Computed values

LaCoGa5 in P4/mmm by LDA => volume per atom 17.5 Å³/atom
SrLa2Se4 in Fd-3m by PBEsol (remark: without LO-TO splitting) => highest optical phonon frequency at Γ 185 1/cm
tialite (Al2TiO5), uniaxial strain ∥ [001]: +2% by PBEsol (remark: without LO-TO splitting) => highest optical phonon frequency at Γ 862 1/cm
D022 TaNi3 in I4/mmm by r2SCAN-L => average DOS within approximately ±0.2 eV of the Fermi level 0.384 states/eV per atom, average Fermi velocity 4.307 10⁵ m/s
ZnSiSb2 in I-42d by LAK => calculated band gap Eg 1.02 eV
PbGeS2 in Amm2 by r2SCAN+rVV10+SOC => calculated direct band gap 1.018 eV
La2ScInO in P4/mmm by r²SCAN => average DOS within approximately ±0.2 eV of the Fermi level 0.915 states/eV per atom
Mg2HgZnTe4 in Pmm2 by PET-OMAD-S (machine-learned potential) => K0 39 GPa
ScPtPdIn in F-43m, under biaxial strain of -3.6% in the (111) plane by rev-vdW-DF2 => calculated band gap Eg 0.00 eV
K2NiF4-type Ba2ZrO4, uniaxial strain ∥ [100]: +1% by r²SCAN => volume per atom 17.0 Å³/atom; vs measured: unstrained Ba2ZrO4 (I4/mmm): volume = 17.16 Å³/atom (diffraction)
PdNiSi2 in Pmm2 by r2SCAN+rVV10+SOC => volume per atom 12.7 Å³/atom
Rb2Ag2ThS4 in C2/m by PET-OMat-S (machine-learned potential) => K0 33 GPa
Ir2Cu3 in C2/m by AM05 => average DOS within approximately ±0.4 eV of the Fermi level 0.655 states/eV per atom
Ta5Rh in P4/mmm, under biaxial strain of +2% in the (001) plane by HSE06 => average DOS within approximately ±0.2 eV of the Fermi level 0.653 states/eV per atom, elastic strain energy 13.71 meV atom⁻¹, average in-plane stress (tensile positive) 6.521 GPa
Mg2CdZnSe4 in P-4m2 by LDA => volume per atom 25.2 Å³/atom
TaPd5 in Cmmm by PBEsol (remark: without LO-TO splitting) => highest optical phonon frequency at Γ 220 1/cm
AlInSSe2 in Cc by r2SCAN+D3(BJ) (remark: doubtful) => directionally averaged hole effective mass (harmonic mean) 0.766 m_0
In3GaAs3Sb in Pmm2 by r²SCAN (remark: without LO-TO splitting) => highest optical phonon frequency at Γ 238 1/cm
TaPt2S3Se3 in P3m1, -2.4% uniaxial strain along [1-100] by r2SCAN+D3(BJ) => cell length a 3.505 Å, lattice constant c 17.04 Å, density ρ 8.158 g/cm^3, average nearest-neighbor distance 2.448 Å, minimum first-shell distance around Pt 2.385 Å, longest Pt–neighbour distance in the first coordination sphere 2.473 Å
Na2Cu2HfTe4 in C2/m by r2SCAN+D3(BJ)-ATM => average DOS within approximately ±0.2 eV of the Fermi level 0.090 states/eV per atom
TiZrWN3 in P-6, at the lattice parameters of TiNbWN3 by r²SCAN => ρ × λ parallel to the c axis 16.91 10⁻¹⁶ Ω m²
CaAgSCl in R-3m by rVV10 => c13 25.03 GPa, c33 36.11 GPa, c44 18.51 GPa, polycrystalline Poisson's ratio ν (Hill average) 0.293, longitudinal sound velocity vl (polycrystalline) 3.935 km/s, vt (polycrystal) 2.130 km/s
Cu3Al5 in Fmm2 by PBEsol => volume per atom 14.0 Å³/atom
2H delafossite YCuO2, under biaxial strain of +0.5% in the (0001) plane by BLYP => volume per atom 16.3 Å³/atom